Simulation summary

formula & symmetry & system & experiment & theory & remark & result \\
\hline
MoTaS2Se2 & #187 & As_S, substituted fraction x = 1/8 & - & DFT-LDA & - & DOS near EF (about ±0.4 eV) 0.418 states/eV per atom \\
Pd2Si & P31m & neutral Pd-on-Si antisite (site 2 of 2), 27-atom cell & - & DFT (PBE) & - & DOS near EF (about ±0.4 eV) 0.401 states/eV per atom \\
In6Ag4Rb & #187 & - & - & r2SCAN meta-GGA & - & DOS near EF (about ±0.4 eV) 0.305 states/eV per atom \\
Na & R-3m & - & Na (Im-3m): plasma energy 5.91 eV (from optical plasma edge, core polarisation neglected), plasma energy 5.7 eV (by fitting optical data) & DFT (PBEsol) & - & DOS near EF (about ±0.4 eV) 0.472 states/eV per atom; ħω_p (directional average) 6.042 eV; in-plane Drude plasma frequency 6.043 eV; c-axis Drude plasma frequency 6.039 eV; product of resistivity and electron mean free path, averaged over directions 13.94 10⁻¹⁶ Ω m²; ab-plane ρ × λ 13.94 10⁻¹⁶ Ω m² \\
Co9S8 & Fm-3m & Ni substituting for Co (6-fold site), 1 in 18 & - & DFT-LDA & - & DOS near EF (about ±0.4 eV) 0.449 states/eV per atom \\
Ti2WSi6 & C222 & Zr substituting for Ti, 1 in 8 & - & DFT (PBEsol) & - & DOS near EF (about ±0.4 eV) 0.299 states/eV per atom \\
LaB4C2 & Amm2 & Zr substituting for La, 1 in 4 & - & DFT (PBE) & - & DOS near EF (about ±0.4 eV) 0.200 states/eV per atom \\
Bi2RuFeO6 & R3 & Si substituting for Bi (site 2 of 2), 1 in 6 & - & r2SCAN meta-GGA & not the ground state; doubtful & DOS near EF (about ±0.4 eV) 0.355 states/eV per atom; spin polarization near EF -36.01 %; net magnetic moment of the simulation cell (spin only) 13.77 Bohr magnetons; highest spin moment of any atom 3.701 Bohr magnetons \\
Ni3PdSi4 & #6 & - & - & DFT (PBEsol) & - & DOS near EF (about ±0.4 eV) 0.298 states/eV per atom \\
ZrNiGeSi & Pm & - & - & DFT (PBE) & - & DOS near EF (about ±0.4 eV) 0.526 states/eV per atom \\
CdMgSc6C2 & #225 & - & - & DFT (PBE) & doubtful & DOS near EF (about ±0.4 eV) 0.944 states/eV per atom \\
Ni2KSe2 & #139 & - & - & DFT (PBEsol) & - & DOS near EF (about ±0.4 eV) 1.090 states/eV per atom \\